Computed values

- V3TaB6 in Amm2, spin-orbit: if heavy: Ziman's formula (on r2SCAN's electron-phonon coupling, with PBEsol's spin-orbit correction) phonon-limited temperature coefficient of resistivity α (300 K) 0.465 % per K
- SiTeSe in P2_1/c, carriers: electrons: hybrid DFT (HSE06) HSE06 electron effective mass along the lightest direction 0.74 m_e, m_e* (HSE06, heaviest direction) 1.26 m_e, assured m*_DOS,e (HSE06) 1.73 m_e, n-type Fermi surface complexity factor N_v*K* from HSE06 2.7, assured electron complexity factor (HSE06) 2.7, smallest HSE06-calculated vertical energy difference between the electron band and the next band near the CB edge 0.00 eV
- ordered Fe3Ge0.5Si0.5 in P4/mmm: r2SCAN+DMFT at 600 K with a fixed double counting relative change in ρ at one-tenth of the assumed scattering rate 7 %, thermoelectric power factor S²σ of the paramagnetic phase at 600 K from DMFT 1.9 μW/(cm K²), paramagnetic DMFT electronic thermal conductivity at 600 K 9.5 W m-1 K-1
- Nb4In2BaKO12 in R-3m: DFT (r2SCAN) bulk modulus B 190 GPa
- ordered Hg0.5Cd0.25Zn0.25Se in P-42m: r2SCAN+rVV10 heat of formation -0.49 eV per atom
- double perovskite IrYSr2O6 in P2_1/c, (11-1) surface: DFT (r2SCAN) specific surface energy 1.24 J m⁻²
- Hg2Zn3S5 in C2: r2SCANh heat of formation -0.70 eV per atom
- Y5Zr6NbN12 in P4/mmm, (110) surface: DFT (PBEsol) specific surface energy 1.18 J m⁻²
- SrLaZnTl in P4/nmm: DFT (r2SCAN) (remark: the magnetic order is undecided) net spin moment 0.05 μB/atom
- GePH in R3m: HSE06+D3 calculated VBM–CBM gap 1.84 eV
- Sn2BaSb2 in R-3m: r2SCAN+rVV10 density 6.05 g/cc, formation energy ΔE_cp relative to the most competing phases 2 meV per atom, crystal binding energy relative to isolated atoms 3.49 eV per atom
- MoBO3 in P6322: r2SCAN+U shear modulus 86 GPa, modulus of elasticity 225 GPa
- NbAlMnO5 in P-1, (01-1) surface: r2SCAN+U (remark: may be polar) specific surface energy 1.26 J m⁻²
- MgHgAs8 in P21: hybrid DFT (HSE06) calculated minimum direct band gap 0.71 eV
- BeCl2 in P-4m2: r2SCAN+rVV10 cell volume per atom 19.4 Å3/atom [observed: BeCl2 (Ibam): volume = 22.58 Å³/atom (diffraction)]
- ThAl2 in P6/mmm, spin-orbit: if heavy: the bands' velocities (r2SCAN, with PBEsol's spin-orbit correction) plasma frequency ω_p (r²SCAN, with any spin-orbit correction) 1.80 eV
- FeS2O6 in P-1: r2SCAN+U cell volume per atom 14.4 Å3/atom
- Ni2ThSi2 in I4/mmm, (001) surface, NSP calculation: DFT (PBEsol) specific surface energy 2.04 J m⁻²
- Bi4CuSnIr7Te3Se8 in R3: DFT (r2SCAN) shear modulus 69 GPa, modulus of elasticity 173 GPa
- Bi3SnSb6 in R3m: optB88-vdW heat of formation 0.01 eV per atom
- Pt4Cu2SiB2S10 in Pmna: DFT (r2SCAN) density 6.48 g/cc, formation energy ΔE_cp relative to the most competing phases 32 meV per atom, crystal binding energy relative to isolated atoms 4.57 eV per atom
- Sn3AlLi in P-4m2: r2SCAN+rVV10 calculated VBM–CBM gap 0.00 eV
- CoNaO2 in P6_3mc: r2SCAN+U heat of formation -1.51 eV per atom
- CdAg2GeS4 in I-42m, temperature: 300: Boltzmann equation in r2SCAN isotropic average of the lattice thermal conductivity tensor at room temperature (Boltzmann transport, r2SCAN meta-GGA) 0.60 W m-1 K-1, lattice thermal conductivity along the least conductive direction at room temperature (BTE, r2SCAN) 0.47 W m-1 K-1, κ_L anisotropy (max/min) at room temperature from the r²SCAN phonon BTE 1.42, mean relative spectral width of the phonon modes at room temperature from Boltzmann transport theory at the r²SCAN level 5.71 %, fractional contribution of intermode tunnelling to κ_ph at room temperature from the phonon Boltzmann equation in r2SCAN 24.11 %